Computed values

When Co2B (I4/mcm, no. 140) is calculated with HSE, the density of states within about 0.4 eV of the Fermi level is 0.231 states/eV per atom, the spin polarisation near the Fermi level is -27.10 % and the largest spin moment on one atom is 1.659 μB. In experiments on it, the ordered moment is 0.8 μB (tetragonal CuAl2-type, for Co). When Bi2Te3-type In2Te3 is calculated with HSE, the calculated band gap is 0.00 eV. As measured, In2Te3 (F-43m) has a band gap of 1.2 eV. When Zr2V2W3 (R-3m, no. 166) is calculated with r2SCAN+D3(BJ), the density of states within about 0.2 eV of the Fermi level is 1.075 states/eV per atom. When Rb3BiSe4 (I-43m, no. 217) is calculated with r²SCAN, the formation energy is -0.92 eV/atom. When RhPdZnAl (P4mm, no. 99) (12 GPa) is calculated with r²SCAN, the density of states within about 0.2 eV of the Fermi level is 0.264 states/eV per atom and the mean Fermi velocity is 6.644 10⁵ m/s. When Eu2Mg4AgAu (Amm2) is calculated with GGA-PBEsol, the density is 6.075 g/cm³, the mean distance to the nearest neighbour is 2.892 Å, the lattice constant a is 8.285 Å, the lattice constant b is 4.376 Å, the lattice constant c is 10.65 Å and the mean distance from Au to its 9 nearest neighbours is 2.926 Å. When VWS4 (Amm2) is calculated with HSE06+D3(BJ) (remark: doubtful), the lowest optical phonon at the zone centre (negative if imaginary) is 43.36 cm⁻¹. We ran GGA-PBEsol on Ag2Ga5Al (I4/mmm, no. 139) and found that its volume is 17.1 Å³/atom. We ran rSCAN on ZrTiFe2 (P4/mmm, no. 123) (remark: doubtful: it includes the strain energy of another functional's geometry) and found that its formation energy is -0.09 eV/atom. When AuAlS2 (P2/c) (+1.5% uniaxial strain along [001]) is calculated with N12, the volume is 18.3 Å³/atom. When MgCdZn2S4 (P-42m) (+1% biaxial strain in the (001) plane) is calculated with HSE (remark: without LO-TO splitting), the highest zone-center phonon frequency is 346 cm-1. We ran r²SCAN on Ge2O (P-3m1, no. 164) and found that its volume is 14.9 Å³/atom.